| formula | symmetry | system | experiment | theory | remark | result |
|---|---|---|---|---|---|---|
| trigonal Cu3Pt2Ni | P3m1 | - | - | PBEsol+DMFT | - | largest local d moment surviving at long times in the paramagnet 0.521 μ_B; maximum instantaneous local moment of a d shell 1.067 μ_B; m*/m_band 2.033 |
| C8H10P2 | P21/c | at 4 GPa | - | HSE06+D3(BJ) | doubtful | harmonic mean of the directional hole effective masses 2.120 m_0 |
| orthorhombic V4Al | Fmmm | - | - | DFT (r2SCAN) | - | density of states within about 0.2 eV of the Fermi energy 1.322 states/eV per atom |
| orthorhombic MgCu2SiSe4 | Pmn21 | (010) biaxial strain, ε = +3% | - | DFT (PBEsol) | - | E_strained − E_unstrained 12.48 meV atom⁻¹; avg. in-plane stress (+ = tension) 3.112 GPa |
| triclinic Be2AlGaSi2As6 | P1 | - | - | hybrid DFT (HSE06) | - | volume per atom 20.1 Å3/atom |
| monoclinic Ba2Ca2Zn2AsPBi2 | Cm | at 1.5 GPa | - | hybrid DFT (HSE06) | - | lattice constant a 18.12 Å; cell length b 4.452 Å; cell length c 7.088 Å; crystal density 5.862 g/cm^3; ⟨d_NN⟩ 2.854 Å; minimum first-shell distance around Bi 2.757 Å |
| tetragonal Pd2Ga | I4/mcm | - | Pd2Ga (Pnma): formation enthalpy -193 kJ/mol (give or take 0.021, by high-temperature direct synthesis calorimetry) | hybrid DFT (HSE06) | - | E_form -0.69 eV atom⁻¹ |
| orthorhombic Co3NiIn12 | Amm2 | at 6 GPa | - | DFT (r2SCAN) | - | lattice constant a 6.891 Å; cell length b 9.483 Å; cell length c 9.472 Å; crystal density 8.656 g/cm^3; ⟨d_NN⟩ 2.556 Å; minimum first-shell distance around Co 2.551 Å |